First-principles data

Task: estimate the r2SCAN result for tetragonal Ir4CuAl3 [P4/mmm].
Answer: phonon-limited basal-plane resistivity at room temperature 5.792 μΩ cm, phonon resistivity ρ_ph parallel to c at room temperature 12.77 μΩ cm, e-ph coupling constant 0.248 and electron mean free path at room temperature 30.99 nm

Q: What does r2SCAN give for tetragonal V2MoSi [P4_2/mmc]?
A: The phonon-limited basal-plane resistivity at room temperature is 69.54 μΩ cm, the phonon resistivity ρ_ph parallel to c at room temperature is 59.27 μΩ cm, the e-ph coupling constant is 0.398 and the electron mean free path at room temperature is 4.782 nm.

Q: What does r2SCAN give for C14 Be2V [P6_3/mmc]?
A: The phonon-limited basal-plane resistivity at room temperature is 33.12 μΩ cm, the phonon resistivity ρ_ph parallel to c at room temperature is 18.91 μΩ cm, the e-ph coupling constant is 0.176 and the electron mean free path at room temperature is 8.688 nm.

Task: estimate the r2SCAN result for PtRh3 [P4/mmm].
Answer: phonon-limited basal-plane resistivity at room temperature 6.580 μΩ cm, phonon resistivity ρ_ph parallel to c at room temperature 7.747 μΩ cm, e-ph coupling constant 0.396 and electron mean free path at room temperature 6.787 nm

Task: estimate the r2SCAN result for hexagonal WSn [P6/mmm] (lattice fixed to that of VSn).
Answer: phonon-limited basal-plane resistivity at room temperature 22.91 μΩ cm, phonon resistivity ρ_ph parallel to c at room temperature 10.58 μΩ cm, e-ph coupling constant 0.413 and electron mean free path at room temperature 7.872 nm

Task: estimate the r2SCAN result for hexagonal AlCo6P4 [P-6m2].
Answer: phonon-limited basal-plane resistivity at room temperature 118.3 μΩ cm, phonon resistivity ρ_ph parallel to c at room temperature 61.35 μΩ cm, e-ph coupling constant 0.473 and electron mean free path at room temperature 2.276 nm

Q: What does PBEsol give for tetragonal Rh2ZnSi [P4/mmm] (lattice fixed to that of Rh2ZnAl)?
A: The phonon-limited basal-plane resistivity at room temperature is 15.37 μΩ cm, the phonon resistivity ρ_ph parallel to c at room temperature is 20.17 μΩ cm, the e-ph coupling constant is 0.370 and the electron mean free path at room temperature is 12.61 nm.

Q: What does r2SCAN give for tetragonal RuNiCu4 [P4/mmm]?
A: The phonon-limited basal-plane resistivity at room temperature is 10.26 μΩ cm, the phonon resistivity ρ_ph parallel to c at room temperature is 27.62 μΩ cm and the electron mean free path at room temperature is 9.720 nm.

Q: What does r2SCAN give for rhombohedral V6C3N [R3]?
A: The phonon-limited basal-plane resistivity at room temperature is 103.6 μΩ cm, the phonon resistivity ρ_ph parallel to c at room temperature is 49.65 μΩ cm, the e-ph coupling constant is 0.853 and the electron mean free path at room temperature is 1.782 nm.

Task: estimate the r2SCAN result for hexagonal Ru2Ni [P-62m].
Answer: phonon-limited basal-plane resistivity at room temperature 28.98 μΩ cm, phonon resistivity ρ_ph parallel to c at room temperature 21.17 μΩ cm, e-ph coupling constant 0.545 and electron mean free path at room temperature 3.033 nm

Task: estimate the r2SCAN result for tetragonal PtAu2Zn [P4mm].
Answer: phonon-limited basal-plane resistivity at room temperature 5.316 μΩ cm, phonon resistivity ρ_ph parallel to c at room temperature 5.079 μΩ cm, e-ph coupling constant 0.247 and electron mean free path at room temperature 20.55 nm

Task: estimate the r2SCAN result for hexagonal Mg3PdGa2Al3 [P-62m].
Answer: phonon-limited basal-plane resistivity at room temperature 13.29 μΩ cm, phonon resistivity ρ_ph parallel to c at room temperature 10.31 μΩ cm, e-ph coupling constant 0.468 and electron mean free path at room temperature 9.737 nm

Task: estimate the r2SCAN result for hexagonal Au5In [P-6m2].
Answer: phonon-limited basal-plane resistivity at room temperature 9.404 μΩ cm, phonon resistivity ρ_ph parallel to c at room temperature 7.705 μΩ cm, e-ph coupling constant 0.435 and electron mean free path at room temperature 12.92 nm

Q: What does r2SCAN give for Au5Ag [P-6m2]?
A: The phonon-limited basal-plane resistivity at room temperature is 3.027 μΩ cm, the phonon resistivity ρ_ph parallel to c at room temperature is 4.947 μΩ cm, the e-ph coupling constant is 0.232 and the electron mean free path at room temperature is 26.48 nm.

Task: estimate the PBEsol result for hexagonal PdIn [P6_3/mmc].
Answer: phonon-limited basal-plane resistivity at room temperature 6.247 μΩ cm, phonon resistivity ρ_ph parallel to c at room temperature 15.20 μΩ cm, e-ph coupling constant 0.346 and electron mean free path at room temperature 14.85 nm

Experimentally, unstrained Ca (Fm-3m) has a resistivity of 3.45 μΩ cm (293 K, electrical conductivity) and a resistivity of 3.42 μΩ cm (under normal conditions).
Task: estimate the PBEsol result for fcc calcium [Fm-3m] (uniaxially strained by -1.5% along [111]).
Answer: phonon-limited basal-plane resistivity at room temperature 10.37 μΩ cm, phonon resistivity ρ_ph parallel to c at room temperature 11.15 μΩ cm, e-ph coupling constant 0.160 and electron mean free path at room temperature 14.30 nm

Task: estimate the r2SCAN result for rhombohedral Y2PtAl3 [R-3m].
Answer: phonon-limited basal-plane resistivity at room temperature 26.57 μΩ cm, phonon resistivity ρ_ph parallel to c at room temperature 19.10 μΩ cm, e-ph coupling constant 0.327 and electron mean free path at room temperature 7.058 nm

Q: What does PBEsol give for hexagonal YAg2Al [P6_3/mmc]?
A: The phonon-limited basal-plane resistivity at room temperature is 19.32 μΩ cm, the phonon resistivity ρ_ph parallel to c at room temperature is 38.54 μΩ cm, the e-ph coupling constant is 0.424 and the electron mean free path at room temperature is 6.110 nm.

Task: estimate the PBEsol result for rhombohedral CaPdAuZn [R3m] (lattice fixed to that of CaPdCuZn).
Answer: phonon-limited basal-plane resistivity at room temperature 9.843 μΩ cm, phonon resistivity ρ_ph parallel to c at room temperature 24.50 μΩ cm, e-ph coupling constant 0.368 and electron mean free path at room temperature 10.41 nm

Q: What does PBEsol give for tetragonal LaLuH4 [P4/mmm] (1/1 SL)?
A: The phonon-limited basal-plane resistivity at room temperature is 18.43 μΩ cm, the phonon resistivity ρ_ph parallel to c at room temperature is 18.85 μΩ cm, the e-ph coupling constant is 0.261 and the electron mean free path at room temperature is 10.36 nm.

Q: What does r2SCAN give for rhombohedral BaLiCuSi [R3m] (lattice fixed to that of BaPdCuSi)?
A: The phonon-limited basal-plane resistivity at room temperature is 28.81 μΩ cm, the phonon resistivity ρ_ph parallel to c at room temperature is 93.44 μΩ cm, the e-ph coupling constant is 0.389 and the electron mean free path at room temperature is 7.071 nm.

Task: estimate the r2SCAN result for LaRhGe [I41md].
Answer: phonon-limited basal-plane resistivity at room temperature 189.3 μΩ cm, phonon resistivity ρ_ph parallel to c at room temperature 138.0 μΩ cm, e-ph coupling constant 1.295 and electron mean free path at room temperature 2.486 nm

Q: What does r2SCAN give for Y2ScInO [P4/mmm]?
A: The phonon-limited basal-plane resistivity at room temperature is 60.02 μΩ cm, the phonon resistivity ρ_ph parallel to c at room temperature is 59.90 μΩ cm, the e-ph coupling constant is 0.932 and the electron mean free path at room temperature is 2.951 nm.

Q: What does PBEsol give for Sc2InN [P63/mmc] (on the lattice of Y2InN)?
A: The phonon-limited basal-plane resistivity at room temperature is 31.60 μΩ cm, the phonon resistivity ρ_ph parallel to c at room temperature is 171.3 μΩ cm, the e-ph coupling constant is 0.514 and the electron mean free path at room temperature is 3.583 nm.

Q: What does r2SCAN give for rhombohedral CaCuZn2 [R3m]?
A: The phonon-limited basal-plane resistivity at room temperature is 8.698 μΩ cm, the phonon resistivity ρ_ph parallel to c at room temperature is 35.58 μΩ cm, the e-ph coupling constant is 0.481 and the electron mean free path at room temperature is 9.340 nm.

When Ti3C2Ge (P63/mmc) is measured, the resistivity is 28 μΩ cm (MAX phase, 300 K, residual resistivity ratio 5.6) and the resistivity is 26 μΩ cm (295 K).
Task: estimate the r2SCAN result for 312 MAX phase Ti3C2Ge.
Answer: phonon-limited basal-plane resistivity at room temperature 15.31 μΩ cm, phonon resistivity ρ_ph parallel to c at room temperature 21.38 μΩ cm, e-ph coupling constant 0.277 and electron mean free path at room temperature 9.878 nm

Task: estimate the PBEsol result for hexagonal AuCu5 [P-62m].
Answer: phonon-limited basal-plane resistivity at room temperature 3.058 μΩ cm, phonon resistivity ρ_ph parallel to c at room temperature 2.939 μΩ cm, e-ph coupling constant 0.177 and electron mean free path at room temperature 26.93 nm

Q: What does r2SCAN give for ScTe [P-6m2]?
A: The phonon-limited basal-plane resistivity at room temperature is 58.03 μΩ cm, the phonon resistivity ρ_ph parallel to c at room temperature is 71.48 μΩ cm, the e-ph coupling constant is 0.623 and the electron mean free path at room temperature is 2.289 nm.

Task: estimate the r2SCAN result for Pt3B2 [R-3c].
Answer: phonon-limited basal-plane resistivity at room temperature 11.06 μΩ cm, phonon resistivity ρ_ph parallel to c at room temperature 7.978 μΩ cm, e-ph coupling constant 0.221 and electron mean free path at room temperature 20.34 nm

Q: What does r2SCAN give for tetragonal Pd2Ni2GeSi [P4mm]?
A: The phonon-limited basal-plane resistivity at room temperature is 10.70 μΩ cm, the phonon resistivity ρ_ph parallel to c at room temperature is 11.10 μΩ cm, the e-ph coupling constant is 0.123 and the electron mean free path at room temperature is 26.53 nm.

Q: What does r2SCAN give for rhombohedral TiCuAl2 [R3m]?
A: The phonon-limited basal-plane resistivity at room temperature is 15.36 μΩ cm, the phonon resistivity ρ_ph parallel to c at room temperature is 87.95 μΩ cm, the e-ph coupling constant is 0.281 and the electron mean free path at room temperature is 9.281 nm.

Q: What does PBEsol give for tetragonal ZrPd2Zn [I4/mmm] (remark: doubtful)?
A: The phonon-limited basal-plane resistivity at room temperature is 35.52 μΩ cm, the phonon resistivity ρ_ph parallel to c at room temperature is 64.46 μΩ cm, the e-ph coupling constant is 0.430 and the electron mean free path at room temperature is 23.79 nm.